| crystal | space group | measured | method | cell volume per atom [Å3/atom] |
|---|---|---|---|---|
| BaAgGa | P213 | - | DFT (r2SCAN) | 29.0 |
| Nb-W-Cr compound NbW4Cr | #123 | - | DFT (r2SCAN) | 15.5 |
| lanthanum palladium boride (La3Pd13B2) | #191 | - | DFT (r2SCAN) | 17.2 |
| copper manganese gold oxide (CuMnAu2O6) | #15 | - | r2SCAN+U | 11.5 |
| Zn2Fe7O12 | I41/amd | - | r2SCAN+U | 10.8 |
| Mn2O3 | Pbca | volume = 10.43 Å³/atom (diffraction) | r2SCAN+U | 10.6 |
| Y2PdTe | Cmcm | - | r2SCAN+rVV10 | 25.7 |
| Tl2PbHgBr6 | R3 | - | r2SCAN+rVV10 | 34.7 |